Simulation summary

[r2SCAN] K2PtIrTe4 (space group P-3m1): shear modulus = 26 GPa, Young's modulus E = 65 GPa
[a learned potential, at 300 K with vibrations, on a structure that the potential relaxed and DFT didn't] lithium hexafluorobismuthate (space group R-3): volume at room temperature from a machine-learned potential including vibrational effects = 13.54 Å3/atom; vs experimental value: volume = 13.55 Å³/atom (diffraction)
[HSE06] CsCu3TiS4 (space group C222): theoretical minimum direct band gap = 2.47 eV
[r²SCAN+rVV10] BiAl3O6 (space group P-3): shear modulus = 52 GPa, Young's modulus E = 126 GPa
[r²SCANh] LuZr2O5F (space group Imm2): formation energy = -3.9 eV/atom
[r2SCAN] lithium metaarsenate (space group C2/c): theoretical electronic band gap = 4.1 eV
[PBE] Cu3Be7B2 (space group R3m): shear modulus = 113 GPa, Young's modulus E = 273 GPa
[r²SCAN+rVV10] NaLiMnS2 (space group P3m1): formation energy = -1.3 eV/atom
[r²SCAN+rVV10] RbRa2Br5 (space group I4/mcm): formation energy = -2.3 eV/atom
[r2SCAN] GdAg2Si2 (space group I4/mmm): B0 = 104 GPa
[r2SCAN] Pt4Cu3Si (space group Im-3m): atomic volume = 13 Å3/atom
[r²SCAN+U] BaCo3O6 (space group R-3): density = 5.32 g/cm³, energy above the lowest-energy combination of other phases = 8 meV atom⁻¹
[PBE] Sm2Pt2Sb (space group P4/mbm) (remark: 4f moments left out): magnetic moment = 0.0 Bohr magnetons per atom
[r2SCAN] LuHfC (space group P3m1): maximum magnetic moment on an individual atom = 0.31 Bohr magnetons, volume magnetization μ0M = 0.11 T, modulus of the electron spin polarization P(EF) = 9 %, lowest energy among non-FM spin configurations, referenced to FM = 2 meV per magnetic atom
[DD-r²SCANH with spin-orbit coupling] CsAg3Se2 (space group C2/m): lowest direct band-to-band transition energy minus band gap in DD-r2SCANH = 0.00 eV
[r²SCAN+U+rVV10] Na2CrCl4 (space group C2/c): density = 2.32 g/cm³, energy above the lowest-energy combination of other phases = 52 meV atom⁻¹
[r2SCAN] Zr2Ni2H (space group Pm): atomic volume = 14 Å3/atom
[PBE0] RbBiF6 (space group Fm-3m): theoretical electronic band gap = 6.7 eV
[r2SCAN] WRu (space group P4/mmm): atomic volume = 15 Å3/atom
[HSEsol] Cs2GeI2Br4 (space group C2/m): atomic volume = 38 Å3/atom
[PBE] Fe2CoB (space group Pna21): formation energy = -0.2 eV/atom
[HSE06] AgNS2O4F2 (space group C2): theoretical electronic band gap = 5.4 eV
[HSE06] Ca2SbTeI5 (space group C2/m): theoretical electronic band gap = 1.9 eV
[r²SCAN+U+rVV10] Sr2MnTaO6 (space group I4/m): atomic volume = 12 Å3/atom
[HSE06] MnO (space group I-4m2): theoretical electronic band gap = 1.9 eV; vs experimental value: MnO (manganosite, Fm-3m): band gap = 3.6 eV
[r²SCAN+rVV10] iodine trichloride (space group P-1): atomic volume = 29 Å3/atom; vs experimental value: volume = 29.24 Å³/atom (123 K, diffraction)
[r²SCAN+rVV10] Be2(BH4)F3 (space group P-1): theoretical minimum direct band gap = 7.86 eV
[r2SCAN] CsKMn2P2 (space group P4/nmm): maximum magnetic moment on an individual atom = 3.90 Bohr magnetons, volume magnetization μ0M = 0.00 T, lowest energy among non-FM spin configurations, referenced to FM = -437 meV per magnetic atom
[r²SCAN+rVV10] TlInBr2 (space group R-3m): density = 5.59 g/cm³, energy above the lowest-energy combination of other phases = 55 meV atom⁻¹, cohesive energy (E_coh) = 2.78 eV/atom
[PBE] Y4Mn3I (space group I4/mmm): maximum magnetic moment on an individual atom = 3.67 Bohr magnetons, volume magnetization μ0M = 0.00 T, modulus of the electron spin polarization P(EF) = 0.0 %, lowest energy among non-FM spin configurations, referenced to FM = -7.6 meV per magnetic atom
[HSE06] NaLi2NbO4 (space group Pnma): theoretical electronic band gap = 6.3 eV
[PBEsol] ScTa2C3 (space group I4/mmm): C p partial density of states at the Fermi level = 0.090 per eV per atom of any kind